formula	symmetry	case	theory	remark	result	expt.
ZrWS2Te2	P3m1	at 6 GPa	rVV10	-	volume 22.0 Å³/atom	-
Sb2O5	Fdd2	+2% biaxial strain in the (001) plane	DFT (LDA)	-	theoretical bandgap 0.99 eV	Sb2O5 (phase not stated): band gap 3.0 eV (anodic passive film on the metal)
Mg3Zn3SSe2Te3	Pm	-	DFT (LDA)	-	formation energy referenced to the Pm phases of Zn6SSe2Te3 and Mg6SSe2Te3 10.54 meV atom⁻¹	-
ZrSi4C5	P3m1	-	SevenNet-0 (machine-learned potential)	-	min. optical phonon freq. at Γ (imag. as negative) 69.72 cm-1	-
Ir2InGa	P4/mmm	-	DFT (r2SCAN)	-	min. optical phonon freq. at Γ (imag. as negative) 65.45 cm-1	-
Cu2CdSnSe3S	Cm	-	DFT (LDA)	doubtful: it includes the strain energy of another functional's geometry	E_f -0.36 eV atom⁻¹	-
27R-SiC	R3m	+1.6% biaxial strain in the (0001) plane, other dimensions held	DFT (r2SCAN)	-	energy difference ΔE with respect to the unstrained lattice 10.08 meV atom⁻¹; average in-plane stress (σ_xx + σ_yy)/2 (tensile > 0) 9.435 GPa	-
SbTlF6	R-3	-	hybrid DFT (HSE06)	-	C13 3.92 GPa; C33 6.98 GPa; C44 6.26 GPa; Poisson's ratio (Hill) 0.215; longitudinal sound speed in the polycrystalline material 1.533 km/s; polycrystalline transverse sound velocity 0.923 km/s	-
YAlO3	R-3c	+2.4% biaxial strain in the (0001) plane, other dimensions held	hybrid DFT (HSE06)	-	theoretical bandgap 6.53 eV	-
KAlGe	P-6m2	-	MACE-MPA-0 (machine-learned potential)	-	volume 29.0 Å³/atom	-
W2MoSi	P4_2/mmc	-	DFT (r2SCAN)	-	bulk resistivity at room temperature 13.8 μΩ cm	-
Ni2SnO4	Fd-3m	-	rigid-ion Morse (force field)	not the ground state	G_VRH 50.85 GPa; VRH Young's modulus 138.1 GPa; C11 185.5 GPa; C12 150.0 GPa; C44 99.38 GPa; Poisson's ratio (Hill) 0.358	-
TaBSe	R-3m	-	HSE06+D3(BJ)	-	theoretical bandgap 0.00 eV	-
MAX-phase Zr2GaC	-	-	WC	-	electronic density of states near the Fermi level (within about 0.2 eV) 0.359 states/eV per atom; E − E(R3m) -26.08 meV atom⁻¹	-
CdZnSi2SbP3	P1	-	MACE-MPA-0 (machine-learned potential)	-	volume 22.7 Å³/atom	-
MgHg3ZnTe5	R3m	+1.2% uniaxial strain along [11-20]	DFT (r2SCAN)	-	a-axis length 4.568 angstrom; c 55.79 angstrom; ρ_calc 6.514 g/cm3; nearest-neighbor distance averaged over all atoms 2.775 angstrom; shortest Hg–X distance (X in the first shell) 2.825 angstrom; maximum first-shell bond length around mercury 2.850 angstrom	-
TiTaNbAl9	Fmm2	-	MACE-MPA-0 (machine-learned potential)	-	volume 15.4 Å³/atom	-
SrPdSb	P63/mmc	-	DFT-PBEsol	-	E_f -0.89 eV atom⁻¹	-
open-framework Si (Si24)	-	+1.6% uniaxial strain along [010], other dimensions held	spline MEAM (force field)	-	energy difference ΔE with respect to the unstrained lattice 2.783 meV atom⁻¹; stress along the uniaxial loading direction (positive for tension) 2.399 GPa	-
La2CdCu	Pm	on the lattice of La2AuCu	DFT-PBEsol	-	electronic density of states near the Fermi level (within about 0.2 eV) 1.050 states/eV per atom; average v_F 2.474 10⁵ m/s; direction-averaged ω_p 3.398 eV; ρ_0λ averaged over transport directions 15.10 10⁻¹⁶ Ω m²	-
YC2	Cmmm	-	DFT (r2SCAN)	doubtful: the cells may differ in a second way, such as a distortion that only some of them made, so their differences needn't come from the stated change	volume 11.0 Å³/atom	YC2 (I4/mmm): volume 13.95 Å³/atom (diffraction)
CaF2	Fm-3m	+0.75% uniaxial strain along [110]	hybrid DFT (HSE06)	-	theoretical bandgap 9.41 eV	unstrained CaF2 (Fm-3m): band gap 12.6 eV
L12 TaIr3	Pm-3m	-	hybrid DFT (HSE06)	doubtful: it includes the strain energy of another functional's geometry	E_f -0.87 eV atom⁻¹	-
Pb4SnS3Se2	Imm2	-	revPBE0	-	theoretical bandgap 1.35 eV	-
BiSbIn2O6	Pmn2_1	-	DFT (r2SCAN)	-	a-axis length 8.063 angstrom; lattice constant b 6.117 angstrom; c 5.519 angstrom; ρ_calc 8.008 g/cm3; nearest-neighbor distance averaged over all atoms 2.109 angstrom; shortest Bi–X distance (X in the first shell) 2.147 angstrom	-
Cu2HgPbS4	I-42m	at 2 GPa	WC	-	electronic density of states near the Fermi level (within about 0.2 eV) 0.240 states/eV per atom	-
LuAlNb2O8	Cm	-	DFT-PBEsol	-	polycrystalline transverse sound velocity 3.000 km/s; Debye temperature Θ_D from the average sound velocity 425.0 K	-
Hg3Zn3Se3STe2	Cm	-	DFT (r2SCAN)	-	effective mass of electrons 0.05 m0	-
Bi2O2Se	I4/mmm	at 2.5 GPa	DFT (r2SCAN)	-	a-axis length 3.868 angstrom; c 12.13 angstrom; ρ_calc 9.678 g/cm3; nearest-neighbor distance averaged over all atoms 2.499 angstrom; shortest Se–X distance (X in the first shell) 3.258 angstrom; maximum first-shell bond length around selenium 3.868 angstrom	Bi2O2Se (I4/mmm) at ambient pressure: a = 3.891, c = 12.213 Å (diffraction)
Sc2SbSe	P4/mmm	on the lattice of In2SbSe	DFT (r2SCAN)	-	electronic density of states near the Fermi level (within about 0.2 eV) 0.587 states/eV per atom; average v_F 4.477 10⁵ m/s	-
O1-NiO2	P-3m1	-0.8% uniaxial strain along [1-100]	DFT (LDA)	doubtful: it relaxed to a cell whose proportions differ from the given one's by over 8%	energy difference ΔE with respect to the unstrained lattice 0.652 meV atom⁻¹; stress along the uniaxial loading direction (positive for tension) -2.793 GPa	-
Nb2CoAl8	P4/mmm	-	DFT-PBEsol	-	electronic density of states near the Fermi level (within about 0.4 eV) 0.523 states/eV per atom; G_VRH 76.46 GPa; VRH Young's modulus 192.1 GPa; C11 215.6 GPa; C12 81.78 GPa; C13 89.07 GPa	-